r2SCAN predicts that the (310) ZnBe₃Te₄ surface (space group P4̄3m) (remark: perhaps lowered by a distortion) has a surface energy of 0.60 J m-2.
r2SCAN predicts that Cu10Ge3 (space group C2/m) has an atomic volume of 12.2 Å³ per atom.
G0W0@r²SCAN gives Be₂SnSiAs₄ (space group I4̄) a quasi-particle gap from single-shot GW of 1.52 eV.
r2SCAN predicts that Os2Si3 (space group Pbcn) has an atomic volume of 14.0 Å³ per atom. When it is measured, the volume is 13.74 Å³/atom (diffraction).
G0W0 with spin-orbit coupling predicts that Y₃O₃(OH)Se (space group C2) has a calculated E_gap of 3.83 eV.
r2SCAN gives IrSn₃ (space group Cmce) an atomic volume of 21.9 Å³ per atom.
HSE06 gives Ga₄AsPS₃ (space group Pca2₁) a calculated direct band gap of 2.94 eV and a bandgap calculated with spin–orbit coupling (SOC) of 2.85 eV.
r²SCAN+rVV10 predicts that Hf₆Al₃Ge₇Te₂ (space group I4̄m2) has a ΔEf of -0.60 eV/atom.